{"compound": "W2CoB2", "space_group": "Immm, No. 71", "method": "PBEsol", "cell length a [angstrom]": 3.164, "b-axis lattice constant [angstrom]": 4.528, "cell parameter along the c axis [angstrom]": 7.048, "calculated density [g/cm³]": 14.74, "average nearest-neighbour interatomic distance [angstrom]": 2.093, "closest atom–atom distance [angstrom]": 1.878, "measured": "a = 3.177, b = 4.564, c = 7.075 Å (diffraction, on the paper's own axes)"}
{"compound": "PdNb2S6", "space_group": "C2/m, No. 12", "system": "isolated sheet, 1-layer", "method": "rev-vdW-DF2", "formation energy [eV per atom]": -0.90}
{"compound": "(100)-oriented orthorhombic perovskite strontium zirconate surface", "space_group": "Pnma, No. 62", "system": "film 8.7 angstroms in thickness", "method": "r2SCAN", "remark": "doubtful: it includes the strain energy of another functional's geometry", "surface energy per unit area [J/m²]": 1.35}
{"compound": "(100)-oriented SrCu2Ge2 surface", "space_group": "I4/mmm, No. 139", "system": "film 6.3 angstroms in thickness", "method": "PBEsol", "electron work function [eV]": 3.94}